- rock-salt LaTe (Fm-3m): HSEsol lattice constant a 6.396 Å; vs expt.: a = 6.445 Å (X-ray diffraction)
- LiAlO2 (P41212): AM05 lattice constant a 5.193 Å, lattice constant c 6.279 Å; vs expt.: a = 5.168, c = 6.256 Å (single crystal, 298 K, single-crystal neutron diffraction)
- BeBr2 (Ibam): PBE lattice constant a 6.500 Å, lattice constant b 11.895 Å, lattice constant c 5.588 Å; vs expt.: a = 5.569, b = 10.405, c = 5.543 Å (diffraction, on the paper's own axes)
- 3R-LaCuO2: PBE lattice constant a 3.866 Å, lattice constant c 17.031 Å; vs expt.: a = 3.833, c = 17.092 Å (delafossite)
- skutterudite PrRu4P12: HSE06+D3 lattice constant a 7.937 Å; vs expt.: a = 8.042 Å (filled skutterudite)
- In(OH)3 (R-3, #148): r2SCAN0 lattice constant a 11.269 Å, lattice constant c 6.829 Å
- LaTi2Al20 (Fd-3m, #227): PBE lattice constant a 14.754 Å; vs expt.: a = 14.771 Å (298 K, diffraction)
- NdScO3 (Pnma, #62): PBEsol lattice constant a 5.771 Å, lattice constant b 7.973 Å, lattice constant c 5.545 Å; vs expt.: a = 5.776, b = 8.003, c = 5.576 Å (orthorhombic perovskite, Pnma setting, powder X-ray diffraction, on the paper's own axes)
- CuAl2-type Mn2B: r2SCANh lattice constant a 5.155 Å, lattice constant c 4.296 Å; vs expt.: a = 5.148, c = 4.208 Å (CuAl2 type, X-ray diffraction)
- scheelite-type NaIO4 (I41/a): r2SCANh lattice constant a 5.306 Å, lattice constant c 11.785 Å; vs expt.: a = 5.32, c = 11.93 Å (scheelite type)
- Fe2B2O5 (P-1): LAK lattice constant a 3.344 Å, lattice constant b 6.116 Å, lattice constant c 9.354 Å, cell angle α 104.01 degrees, cell angle β 91.00 degrees, cell angle γ 91.68 degrees; vs expt.: a = 3.231, b = 6.157, c = 9.355 Å (single crystal, single-crystal diffraction, on the paper's own axes)
- Rb2In2(Te4O10)(TeO3)2 (P-1): r2SCAN lattice constant a 5.791 Å, lattice constant b 7.651 Å, lattice constant c 11.206 Å, cell angle α 79.32 degrees, cell angle β 89.45 degrees, cell angle γ 71.09 degrees
- seligmannite PbCuAsS3: r2SCAN+D4 lattice constant a 7.601 Å, lattice constant b 8.128 Å, lattice constant c 8.824 Å; vs expt.: a = 7.636, b = 8.081, c = 8.747 Å (diffraction, on the paper's own axes)
- B2 LuIr (Pm-3m, #221): LDA lattice constant a 3.281 Å; vs expt.: a = 3.33 Å (CsCl type)
- Sc2Co (I4/mcm, #140): AM05 lattice constant a 6.222 Å, lattice constant c 5.547 Å; vs expt.: a = 6.374, c = 5.616 Å (CuAl2 type)
- zircon-type YbVO4: HSEsol lattice constant a 6.993 Å, lattice constant c 6.170 Å; vs expt.: a = 7.043, c = 6.247 Å (powder)
- YbAl2 (Fd-3m): OFR2 lattice constant a 7.772 Å; vs expt.: a = 7.884 Å (powder XRD)
- δ-CsPbI3: rVV10 lattice constant a 10.473 Å, lattice constant b 4.838 Å, lattice constant c 17.782 Å; vs expt.: a = 10.45, b = 4.796, c = 17.76 Å (295 K, diffraction, on the paper's own axes)
- Ti2SnC MAX phase: vdW-DF2 lattice constant a 3.252 Å, lattice constant c 13.998 Å; vs expt.: a = 3.163, c = 13.679 Å (211 MAX phase)
- LaPt (Cmcm, #63): r2SCAN+D4 lattice constant a 3.972 Å, lattice constant b 11.135 Å, lattice constant c 4.531 Å; vs expt.: a = 3.974, b = 11.037, c = 4.558 Å (on the paper's own axes)
- CrP4 (C2/c, #15): revTPSS lattice constant a 5.167 Å, lattice constant b 10.691 Å, lattice constant c 5.632 Å, cell angle β 110.26 degrees; vs expt.: a = 5.192, b = 10.761, c = 5.77 Å (powder X-ray diffraction, on the paper's own axes)
- Heusler Co2FeGa: PBE+D3 lattice constant a 5.664 Å; vs expt.: a = 5.737 Å (298 K)
- tetragonal zircon BiVO4: vdW-DF3-opt2 lattice constant a 7.324 Å, lattice constant c 6.458 Å; vs expt.: a = 7.3, c = 6.457 Å (zircon)
- CsNbB2O6 (Pmn21, #31): PBEsol lattice constant a 7.577 Å, lattice constant b 3.974 Å, lattice constant c 9.754 Å; vs expt.: a = 7.527, b = 3.988, c = 9.717 Å (diffraction, on the paper's own axes)
- Cr2(SO4)3 (R-3, #148): optB88-vdW lattice constant a 8.130 Å, lattice constant c 22.114 Å; vs expt.: a = 8.124, c = 21.944 Å (diffraction)
- CsTbCdSe3 (Cmcm, #63): PBEsol lattice constant a 4.230 Å, lattice constant b 15.850 Å, lattice constant c 10.987 Å; vs expt.: a = 4.261, b = 15.832, c = 11.11 Å (153 K, diffraction, on the paper's own axes)
- cubic La2O3: optB86b-vdW lattice constant a 11.340 Å; vs expt.: a = 11.38 Å (bixbyite type)
- BaDy2CuO5 (Pnma): r2SCAN lattice constant a 12.147 Å, lattice constant b 5.655 Å, lattice constant c 7.139 Å; vs expt.: a = 12.206, b = 5.673, c = 7.136 Å (diffraction, on the paper's own axes)
- Cs2TlAgBr6 (Fm-3m, #225): r2SCAN+D3 lattice constant a 11.081 Å; vs expt.: a = 11.08 Å
- B1 NbC: optB88-vdW lattice constant a 4.492 Å; vs expt.: a = 4.47 Å (fcc, 298 K)
- CsSCN (Pnma, #62): HSE06 lattice constant a 8.174 Å, lattice constant b 6.513 Å, lattice constant c 8.445 Å; vs expt.: a = 7.978, b = 6.332, c = 8.332 Å (diffraction, on the paper's own axes)
- CsLaP4O12 (P21): r2SCAN lattice constant a 7.258 Å, lattice constant b 9.335 Å, lattice constant c 8.879 Å